First-principles data

At the DFT (PBE) level, NaLaRu2O6 [P4/mmm] shows a D(E) averaged from about 0.2 eV below to about 0.2 eV above EF of 0.690 states/eV per atom, a spin polarization near the Fermi level of 13.38 % and a maximum local spin moment of 0.291 μB.
According to DFT (PBE), Co2Fe3Ni [P4/mmm] (biaxial ε∥ = +3%, (001) plane) has a total magnetic moment per atom of 2.04 Bohr magnetons per atom.
According to DFT (PBE), Ta2O5 [I4/mmm] (at 5 GPa) has a calculated minimum vertical band gap of 1.764 eV. As measured, Ta2O5 (Amm2) at ambient pressure has a band gap of 4.0 eV (powder, diffuse reflectance).
According to DFT (PBE), AlInO3 [Pm-3m] (remark: doubtful: it includes the strain energy of another functional's geometry) has a formation energy from the elements of -1.87 eV per atom.
At the AM05 level, copper aluminum ditelluride [P3m1] (remark: without LO-TO splitting) shows a highest-frequency Γ mode without LO–TO splitting of 357 1/cm.
At the DFT (PBEsol) level, Co9Mg5P7 [P-6] (ε_[0001] = -2%, uniaxial) shows a unit-cell edge length a of 9.150 Å, a lattice parameter c of 3.499 Å, a mass density of 5.686 g/cm3, a nearest-neighbor distance averaged over all atoms of 2.276 Å, a min. Mg–1NN distance of 2.473 Å and a d_max from Mg to its first coordination shell of 3.180 Å.
According to DFT-LDA, ScMn6Ge6 [P6/mmm] has a D(E) averaged from about 0.4 eV below to about 0.4 eV above EF of 0.696 states/eV per atom, a spin polarization near the Fermi level of 15.59 % and a maximum local spin moment of 1.708 μB. As measured, it has an ordered moment of 2.12 μB (for Mn, at 1.5 K, by neutron diffraction, on a powder).
According to PET-OMAD-S (machine-learned potential), BP2Sb [R3m] (under 4.5 GPa) has a volume per atom of 16.4 Å3/atom.
According to DFT (PBE), Hf2Zr2NbN5 [I4/mmm] (-2% biaxial strain in the (110) plane) has a perpendicular strain ε⊥ along the (110) normal of 0.742 %.
According to DFT (PBEsol), Nb2AlC MAX phase [P63/mmc] (+1% biaxial strain in the (11-20) plane) has a perpendicular strain ε⊥ along the (11-20) normal of -0.635 %.
At the DFT (PBE) level, YScIn2N4 [Pmm2] (+0.8% uniaxial strain along [100]) (remark: doubtful) shows a directional harmonic mean hole mass ⟨1/mh*⟩⁻¹ of 0.708 m₀.
According to DFT (PBEsol), Mg4Sb2Se [P4/mmm] has a volume per atom of 26.4 Å3/atom.
According to PBE+D3(BJ), MoS8TaV2 [P-6m2] (biaxial ε∥ = +0.75%, (0001) plane) has a total magnetic moment per atom of 0.16 Bohr magnetons per atom.
According to DFT (PBEsol), AlIn3O6 [R3] (biaxial ε∥ = -3.6%, (0001) plane) has a volume per atom of 11.1 Å3/atom.
At the PBE+D3(BJ) level, Ga4TeSeS2 [P3m1] shows a unit-cell edge length a of 3.777 Å, a lattice parameter c of 15.73 Å, a mass density of 4.697 g/cm3, a nearest-neighbor distance averaged over all atoms of 2.450 Å, a min. S–1NN distance of 2.402 Å and a d_max from S to its first coordination shell of 2.405 Å.
According to DFT (r2SCAN), Mg2ZnO3 [P3m1] (-2.4% biaxial strain in the (0001) plane, other dimensions held) has a me* of 0.34 m₀.
According to PBE+D3, a sheet of SnO (+0.8% biaxial strain in its plane) has an IP of 5.36 eV.
According to DFT (PBE), γ′-Fe3NPd (biaxial ε∥ = -2.4%, (001) plane) has a mass density of 8.566 g/cm3, a nearest-neighbor distance averaged over all atoms of 2.056 Å, a min. N–1NN distance of 1.883 Å, a d_max from N to its first coordination shell of 1.968 Å and a perpendicular strain ε⊥ along the (001) normal of 2.035 %.
At the DFT (PBEsol) level, N3Ta2V [P-6m2] shows a formation energy from the elements of -1.17 eV per atom.
According to r²SCAN+rVV10, SiTa [I-4m2] (remark: doubtful: it includes the strain energy of another functional's geometry) has a formation energy from the elements of 0.17 eV per atom.
At the PBE+D3(BJ) level, 3R-MoSSe (ε_[11-20] = +3%, uniaxial) shows a strain energy of 8.846 meV atom⁻¹ and a σ (uniaxial, tension positive) of 5.100 GPa.
According to MS2, CsCl-type cobalt monosilicide has a D(E) averaged from about 0.2 eV below to about 0.2 eV above EF of 0.166 states/eV per atom, a mean carrier speed at the Fermi energy of 6.921 10⁵ m/s, a spin polarization near the Fermi level of 9.05 % and a maximum local spin moment of 0.928 μB.
At the CHGNet 0.3.0 (machine-learned potential) level, Te2MoO9 [P4/mmm] shows an isotropic shear modulus μ (Hill approximation) of 97.45 GPa, a Hill-averaged Young's modulus of 245.3 GPa, an elastic tensor component C11 of 471.8 GPa, an elastic tensor component C12 of 15.47 GPa, an elastic tensor component C13 of 16.05 GPa and an elastic tensor component C33 of 485.9 GPa.
At the DFT (PBEsol) level, rock-salt tin selenide shows a mass density of 6.248 g/cm3, a nearest-neighbor distance averaged over all atoms of 2.973 Å, a unit-cell edge length a of 5.945 Å and an average Se-site bond length (6 nearest neighbors) of 2.973 Å. Measurements on it find a = 6.02 Å (cF8). Measurements on SnSe (orthorhombic, Pnma) find a density of 6.179 g/cm³ (300 K).
At the DFT (PBE) level, a sheet of CaO shows an IP of 3.82 eV.
According to DFT (PBEsol), an atomically thin sheet of AsSbSe2Te has a calculated minimum vertical band gap of 0.872 eV.
At the DFT (PBEsol) level, PtSi8Ti6Zr [Pm] (ε_[001] = +2.25%, uniaxial) shows a D(E) averaged from about 0.4 eV below to about 0.4 eV above EF of 0.521 states/eV per atom, a strain energy of 2.265 meV atom⁻¹ and a σ (uniaxial, tension positive) of 2.235 GPa.
At the DFT (PBEsol) level, CdMg3S2Se2 [P3m1] shows a volume per atom of 24.8 Å3/atom.
At the PET-OMAD-S (machine-learned potential) level, Na2ZrWS4 [P-6m2] (remark: without LO-TO splitting) shows a highest-frequency Γ mode without LO–TO splitting of 365 1/cm.
According to DFT (PBEsol), AuLiSe [P6_3/mmc] has a volume per atom of 19.4 Å3/atom.
At the DFT (PBE) level, CsCl-type cesium hydride [Pm-3m] (+0.75% shear, axes [110] and [001]) (remark: doubtful) shows a me* of 0.38 m₀.
At the PET-MAD-S 1.6+D3(BJ) (machine-learned potential) level, Bi2Sb2Se3Te3 [Pm] (biaxial ε∥ = -1.5%, (001) plane) shows a strain energy of 2.630 meV atom⁻¹ and an average in-plane normal stress (+ tensile, − compressive) of -0.918 GPa.